Simulation summary

According to revTPSS, Mn6RuPtC2 in P4/mmm (remark: doubtful) has a DOS near E<sub>F</sub> (about ±0.2 eV) of 0.625 states/eV per atom, a spin polarization P close to the Fermi level of 23.65 % and a maximum atom-resolved spin moment of 3.172 Bohr magnetons.
According to r2SCAN, BaSrZrTiO<sub>6</sub> in Pmmm has a CBM effective mass of 0.66 m_e.
According to SevenNet-l3i5 (machine-learned potential), ordered AlAs<sub>0.5</sub>Sb<sub>0.5</sub> in P-4m2 has a wavenumber of the lowest-lying optical phonon at the Brillouin zone centre (negative if imaginary) of 83.11 cm-1.
At the GW (G0W0@PBE) level, hexagonal YAlO<sub>3</sub> in P6<sub>3</sub>/mmc shows a calculated VBM–CBM gap of 5.4 eV.
According to PBEsol, La2FeCoO6 in P-1 has an enthalpy of formation of -2.5 eV per atom.
According to r2SCAN, α-SnO in P4/nmm (remark: doubtful: it includes the strain energy of another functional's geometry) has an enthalpy of formation of -1.4 eV per atom. In the lab, it shows a formation enthalpy of -285.8 kJ/mol, or -1.481 eV/atom (298 K, Barin thermochemical tables).
According to WC, spinel HgCr<sub>2</sub>S<sub>4</sub> (-3% uniaxial strain along [110]) has a DOS near E<sub>F</sub> (about ±0.4 eV) of 0.229 states/eV per atom, a spin polarization P close to the Fermi level of 86.02 % and a maximum atom-resolved spin moment of 2.688 Bohr magnetons. Experimentally, unstrained HgCr2S4 (Fd-3m) has an ordered moment of 2.7 μB (for Cr, 1.5 K, neutron powder diffraction).
According to PBEsol+U, ZnIn<sub>2</sub>Se<sub>4</sub> in C2 has a calculated VBM–CBM gap of 1.0 eV. Experiment gives ZnIn2Se4 (I-4) a band gap of 1.82 eV.
At the PET-OMAD-S (machine-learned potential) level, GaTaO<sub>4</sub> in I4<sub>1</sub>/amd (on the lattice of AlTaO4) shows a wavenumber of the lowest-lying optical phonon at the Brillouin zone centre (negative if imaginary) of 61.91 cm-1.
According to PBEsol, AuInCl<sub>4</sub> in C2/m has a calculated minimum direct band gap of 0.891 eV.
According to PBE, Ca<sub>2</sub>PbTiO<sub>6</sub> in I4/m has a calculated minimum direct band gap of 1.681 eV.
At the EAM (force field) level, Ti<sub>2</sub>AgCu<sub>3</sub> in P3m1 shows a mean atomic volume of 15 Å^3/atom.
According to revPBE, a free-standing 2D crystal of Sn<sub>2</sub>GeZnO<sub>4</sub> (remark: doubtful) has an electron affinity of 2.2 eV.
At the rev-vdW-DF2 level, cubic SrZrO<sub>3</sub> in Pm-3m shows a wavenumber of the lowest-lying optical phonon at the Brillouin zone centre (negative if imaginary) of -61.77 cm-1.
At the HSE06@PBE level, Rb<sub>2</sub>SnF<sub>6</sub> in P-3m1 (on the lattice of Rb2GeF6) shows a calculated VBM–CBM gap of 7.6 eV.
At the PBE+D3(BJ) level, SbVO<sub>4</sub> in P-6m2 shows a ρ of 5.478 g cm⁻³, a mean NN distance of 2.074 angstrom, a unit cell dimension a of 2.954 angstrom, a cell parameter along the c axis of 9.498 angstrom and a mean O-site bond distance (CN = 3) of 2.074 angstrom. Experimentally, SbVO4 (P42/mnm) has a density of 5980 kg/m³, or 5.98 g/cm³.
At the PBEsol level, Ge2SnSe2Te in Imm2 shows an enthalpy of formation of -0.2 eV per atom.
According to r2SCAN, CoAs in P6<sub>3</sub>/mmc has a unit cell dimension a of 3.527 angstrom, a cell parameter along the c axis of 4.985 angstrom, a ρ of 8.277 g cm⁻³ and a mean NN distance of 2.388 angstrom. When CoAs (orthorhombic, Pnma) is measured, the density is 8.22 g/cm³ (298 K).
According to GLLB-SC, 3R-MoSSe in R3m (+2% biaxial strain in the (0001) plane) has a directional harmonic mean hole mass ⟨1/m<sub>h</sub>*⟩⁻¹ of 0.650 m_e.
At the PBEsol level, ordered In<sub>0.4</sub>Ga<sub>0.6</sub>P in R3m shows an enthalpy of formation of -0.3 eV per atom.
At the HSE06 level, Li4AgCuSb2 in R3m shows a calculated minimum direct band gap of 1.158 eV.
At the PET-OMat-S (machine-learned potential) level, ZrSiC<sub>2</sub> in P6<sub>3</sub>mc shows an elastic modulus C<sub>44</sub> of 36.22 GPa.
At the PBE level, SrHfSb2Se2 in P4mm (remark: without LO-TO splitting) shows a highest phonon wavenumber at q = 0 (without LO–TO splitting) of 176 cm-1.
At the PBEsol level, ZnSnO<sub>3</sub> in R32 (started as R3) shows a ρ of 6.739 g cm⁻³, a mean NN distance of 2.033 angstrom, a unit cell dimension a of 5.278 angstrom, a cell parameter along the c axis of 14.22 angstrom and a minimum pair distance r<sub>min</sub> around Sn sites of 2.041 angstrom.
According to r2SCAN, K5NaSe3 in P-62m has an enthalpy of formation of -1.1 eV per atom.
According to MACE-MPA-0 (machine-learned potential), a sheet of SnBi2Te4 (on the lattice of GeBi2Te4) (remark: without LO-TO splitting) has a highest phonon wavenumber at q = 0 (without LO–TO splitting) of 162 cm-1.
According to PBEsol, PtNi2 in P2/m (+0.5% biaxial strain in the (001) plane) has a calculated VBM–CBM gap of 0.0 eV.
At the SCAN level, B2 RuAl in Pm-3m shows a DOS near E<sub>F</sub> (about ±0.2 eV) of 0.744 states/eV per atom and an average electron speed at the Fermi level of 5.902 10⁵ m/s.
At the PW91 level, Ti<sub>2</sub>AlN in P6<sub>3</sub>/mmc (-1.6% biaxial strain in the (0001) plane) shows a DOS near E<sub>F</sub> (about ±0.2 eV) of 0.467 states/eV per atom.
According to PBEsol, antifluorite Rb<sub>2</sub>S (at 1 GPa) has a mean atomic volume of 36 Å^3/atom. Measurements on Rb2S (Fm-3m) at ambient pressure find a volume of 37.31 Å³/atom (diffraction).
At the rev-vdW-DF2 level, NbSi<sub>2</sub>C<sub>3</sub> in P3m1 (remark: doubtful: it includes the strain energy of another functional's geometry) shows an enthalpy of formation of 0.0 eV per atom.
According to PBEsol, B2 TiRu in Pm-3m has a DOS near E<sub>F</sub> (about ±0.2 eV) of 0.254 states/eV per atom, an average electron speed at the Fermi level of 7.363 10⁵ m/s and a T<sub>m</sub> of 2488 K. Experimentally, it has a melting point of 2130 °C (B2, congruent, approximate).